First-principles data

At the MACE-MPA-0 (machine-learned potential) level, Zr₃Sc [Pm3̄m, #221] (on the lattice of CeZr3) shows a VRH shear modulus G of 30.28 GPa, an E_Hill of 77.61 GPa, a stiffness matrix element C11 of 79.09 GPa, a stiffness matrix element C12 of 49.16 GPa, a stiffness matrix element C44 of 48.38 GPa and a Poisson's ratio from the Hill-averaged bulk and shear moduli of 0.281.

At the HSEsol level, InN (indium nitride) (+2.4% uniaxial strain along [0001]) shows a calculated Eg (direct) of 0.555 eV. In the lab, unstrained InN (wurtzite, P63mc) shows a band gap of 0.7 eV (298 K, approximate).

According to r2SCAN, Hf5Se6Te4 [P3m1] has a DOS near EF (about ±0.4 eV) of 0.153 states/eV per atom.

At the MACE-MPA-0 (machine-learned potential) level, L12 VRh₃ shows a mean atomic volume of 13.9 Å³ per atom. When VRh3 (Pm-3m) is measured, the volume is 13.55 Å³/atom (diffraction).

At the PBEsol level, La₂ScAlO₆ [R3̄, #148] shows a calculated band gap of 4.31 eV.

According to PBE, chalcopyrite copper aluminum ditelluride has a harmonic mean of the directional hole effective masses of 0.236 m₀.

At the SevenNet-0 (machine-learned potential) level, Pt₂NiCu₃ [Cm, #8] (remark: without LO-TO splitting) shows a highest Γ-point phonon frequency of 247 cm-1.

According to r2SCAN, KBaHfNbO₆ [F4̄3m, #216] has a calculated band gap of 2.88 eV.